Calculated properties

CsCl-type lead monoselenide by HSE06 => calculated E_g^SOC 0.00 eV; vs measured: PbSe (Fm-3m): band gap 0.27 eV (powder, diffuse reflectance)
Sc3AsTe3 in P6_3/m, #176 by HSE06 => calculated E_g^SOC 0.00 eV